At the DFT-PBE level, Ag3PO4 [C2/c] (+2% biaxial strain in the (010) plane) shows a d<sub>max</sub> from P to its first coordination shell of 1.570 angstrom and an out-of-plane strain ε<sub>⊥</sub> for the (010) orientation of -2.644 %.
According to SevenNet-l3i5 (machine-learned potential), Li<sub>4</sub>NbZn<sub>3</sub>O<sub>8</sub> [R-3m, No. 166] has a G<sub>Hill</sub> of 28.86 GPa, a VRH-averaged elastic modulus E of 78.44 GPa, a ν<sub>H</sub> of 0.359, a longitudinal acoustic velocity (polycrystalline average) of 5.301 km s⁻¹, a polycrystalline transverse sound velocity of 2.487 km s⁻¹ and a Debye temperature from elastic constants of 388.2 K.
According to DFT-PBE, ZrCo3B2 [P6/mmm] has a lowest optical phonon frequency at Γ (imaginary shown as negative) of 140.4 cm⁻¹.
According to DFT (LDA), LiZn [Fd-3m] has an incompressibility of 56 GPa.
At the rev-vdW-DF2 level, Ge2BiSbSe5 [R3m] (+1% biaxial strain in the (0001) plane) shows an atomic volume of 26.5 A^3/atom.
At the DFT-PBEsol level, SnGe2SiO8 [P3] (at 15 GPa) shows an electron band mass of 0.64 m_0.
According to DFT-PBEsol, ordered CGe<sub>2.5</sub>Si<sub>2.5</sub> [P3m1, No. 156] (remark: doubtful: it includes the strain energy of another functional's geometry) has a heat of formation of 0.34 eV per atom.
According to DFT-HSE06, an ultrathin sheet of SnSb<sub>2</sub>Te<sub>4</sub> (remark: doubtful: the step to a band edge, which was taken from another method's bands, may not hold here) has an ionization potential of 4.90 eV.
According to CHGNet 0.3.0 (machine-learned potential), β-Co has an atomic volume of 10.8 A^3/atom. Measurements on it find a volume of 11.13 Å³/atom (291 K, diffraction).
According to DFT-PBEsol, KLaSn<sub>2</sub>O<sub>6</sub> [P4/mmm, No. 123] (uniaxial [001] strain of -3%) (remark: doubtful) has a reciprocal of the direction-averaged inverse hole effective mass of 1.781 m_0.
According to DFT-PBE, ordered Hf<sub>0.5</sub>Zr<sub>0.5</sub>SiO<sub>4</sub> [Pm, No. 6] has a heat of formation of -2.97 eV per atom.
According to PBE+U, NaFeF<sub>3</sub> [Cmcm, No. 63] has a lattice parameter along the a axis of 3.172 angstrom, a lattice constant b of 10.40 angstrom and a unit-cell parameter c of 7.525 angstrom. When it is measured, a = 3.138, b = 10.209, c = 7.459 Å (300 K, diffraction, on the paper's own axes).
According to AM05, B1 HfC has an incompressibility of 255 GPa. Experiment gives HfC (Fm-3m) a bulk modulus of 242 GPa (room-temperature experiment of Brown et al. 1966).
At the PET-OMat-S (machine-learned potential) level, rhodochrosite (MnCO3) [R-3c] (-3% biaxial strain in the (0001) plane) shows an E(ε) − E(0) of 12.93 meV atom⁻¹ and an average of the two in-plane principal stresses (tension taken as positive) of -6.239 GPa.
At the DFT-PBEsol level, NaCrO<sub>2</sub> [C2/m, No. 12] (using the CuCrO<sub>2</sub> cell parameters) shows a mean nearest-neighbor separation of 1.921 angstrom and a mean distance d<sub>avg</sub> of the 2 nearest atoms from the Na site of 1.926 angstrom.
At the DFT-PBE level, an ultrathin sheet of W<sub>3</sub>Se<sub>5</sub>S (+0.5% in-plane biaxial strain) (remark: doubtful) shows an ionization potential of 5.11 eV.
According to DFT-PBEsol, Ni<sub>3</sub>AgCu<sub>2</sub>Sn<sub>2</sub> [Cmmm, No. 65] (+1.6% biaxial strain parallel to (100)) has a theoretical E<sub>gap</sub> of 0.00 eV.
According to WC, BaSrZr2O6 [Amm2] has a theoretical lowest direct bandgap of 3.459 eV.
According to DFT-PBEsol, pyrite-type RuTe<sub>2</sub> has an incompressibility of 128 GPa.
According to DFT-r2SCAN, InAl<sub>5</sub>PAs<sub>5</sub> [Cm, No. 8] (remark: doubtful) has a reciprocal of the direction-averaged inverse hole effective mass of 0.287 m_0.
According to PET-OMat-S (machine-learned potential), Nb<sub>2</sub>TiPdSi<sub>4</sub> [Pm, No. 6] has an atomic volume of 15.3 A^3/atom.
According to DFT-r2SCAN, Ta<sub>6</sub>CN<sub>2</sub> [P-31m, No. 162] (P-31m ordered phase, 67% dissimilar pairs) has an atomic volume of 13.5 A^3/atom.
According to DFT-PBE, ordered InGa<sub>0.5</sub>Al<sub>0.5</sub>S<sub>3</sub> [P-6m2, No. 187] (2 GPa) has a theoretical lowest direct bandgap of 0.417 eV.
At the PW91 level, murashkoite (FeP) (sheared by +1.12% between the [010] and [001] axes) shows a total magnetic moment per atom of 0.00 μB/atom.
According to LCBOP (force field), C [Fd-3m] (-3% uniaxial strain along [001]) has a lowest optical phonon frequency at Γ (imaginary shown as negative) of 907.1 cm⁻¹.
According to MACE-MPA-0 (machine-learned potential), In<sub>2</sub>AlN<sub>3</sub> [I-4m2, No. 119] (using the Ga<sub>2</sub>AlN<sub>3</sub> cell parameters) has a C<sub>44</sub> of 45.77 GPa.
According to RPBE, NiAl<sub>2</sub> [I4/mmm, No. 139] (-1% biaxial strain parallel to (001)) has a density of electronic states g(E) within roughly 0.2 eV on either side of the Fermi level of 0.282 states/eV per atom, an average electron speed at the Fermi level of 7.624 10⁵ m/s, an E(ε) − E(0) of 1.322 meV atom⁻¹ and an average of the two in-plane principal stresses (tension taken as positive) of -1.162 GPa.
According to SCAN, ZrOHCl [Pmm2] (+1.6% biaxial strain in the (001) plane) has a density of electronic states g(E) within roughly 0.2 eV on either side of the Fermi level of 0.492 states/eV per atom and an average electron speed at the Fermi level of 2.195 10⁵ m/s.
At the GW (G0W0@LDA) level, B1 BaS (+1% biaxial strain parallel to (001)) shows a theoretical E<sub>gap</sub> of 3.58 eV. In experiments on unstrained BaS (Fm-3m), the band gap is 4.0 eV.
At the rSCAN level, Cd<sub>7</sub>S<sub>5</sub>Se<sub>2</sub> [I-4m2, No. 119] (sheared by +3.38% between the [001] and [110] axes) shows a theoretical lowest direct bandgap of 1.281 eV.
At the DFT-PBEsol level, FeCo3PtNi3 [Pmm2] (+1.2% uniaxial strain along [010]) shows a total magnetic moment per atom of 1.25 μB/atom.
At the DFT-r2SCAN level, Mg<sub>2</sub>ZnO<sub>3</sub> [P-6m2, No. 187] shows a theoretical E<sub>gap</sub> of 2.47 eV.